Simulation summary

Formula & Space group & Case & Functional & Cell volume per atom [Å^3/atom] & experiment \\
\hline
InGe & P$\bar{3}$m1 & - & r2SCAN meta-GGA & 27 & - \\
FeRhSi & Pnma & - & r2SCAN meta-GGA & 13 & - \\
Au$_5$SbS$_4$ & P$\bar{1}$ & - & r2SCAN+rVV10 & 23 & - \\
W$_2$RuSi$_3$ & Pnma & - & r2SCAN meta-GGA & 14 & - \\
MnSc$_2$HfSe$_6$ & P$\bar{3}$m1 & - & r2SCAN+rVV10 & 24 & - \\
ScTi$_4$Co$_3$Pd$_{12}$ & P4mm & - & r2SCAN meta-GGA & 14 & - \\
SbO(AsO$_4$) & C2/c & non-spin-polarized & r2SCAN+rVV10 & 13 & SbO(AsO4) (P212121): volume = 14.04 Å³/atom (diffraction) \\
PdHfO$_4$ & P2/c & - & r2SCAN meta-GGA & 11 & - \\
K$_3$Na(SeS)(CO$_3$) & P3 & - & HSEsol & 22 & - \\
GaSnNO$_4$ & Pmn2$_1$ & - & r2SCAN+rVV10 & 12 & - \\
Ca$_2$YCuOs$_4$O$_{14}$ & C2 & - & r2SCAN+U & 12 & - \\
Cu$_2$VO$_5$ & P$\bar{1}$ & - & r2SCAN meta-GGA & 12 & - \\
CaGa$_2$WTe$_6$ & P1 & - & r2SCAN meta-GGA & 33 & - \\
Nb3Mn3GeSiB & P-6 & - & DFT (PBEsol) & 13 & - \\
FeAlRh$_2$O$_6$ & R3 & - & r2SCAN+U & 10 & - \\
ErZrSbO5 & P2_1/c, No. 14 & - & r2SCAN meta-GGA & 14 & - \\
Mn$_6$O$_6$TeF$_6$ & R$\bar{3}$ & - & r2SCAN meta-GGA & 12 & - \\
BaHf5Sn3 & Pmmn & - & r2SCAN meta-GGA & 25 & - \\
chalcopyrite CuGaSe$_2$ & I$\bar{4}$2d & - & r2SCAN meta-GGA & 22 & volume = 21.76 Å³/atom (293 K, diffraction) \\
K$_2$NbAs$_2$ & Ibam & - & r2SCAN meta-GGA & 32 & - \\
TaOsIr & Pnma & - & r2SCAN meta-GGA & 15 & - \\
LiMnOF & P3m1 & - & r2SCAN+U & 12 & - \\
Cu$_2$PtSi & Cmcm & - & r2SCAN meta-GGA & 13 & - \\
CrRh3O6 & P21/c & - & HSE06 hybrid DFT & 10 & - \\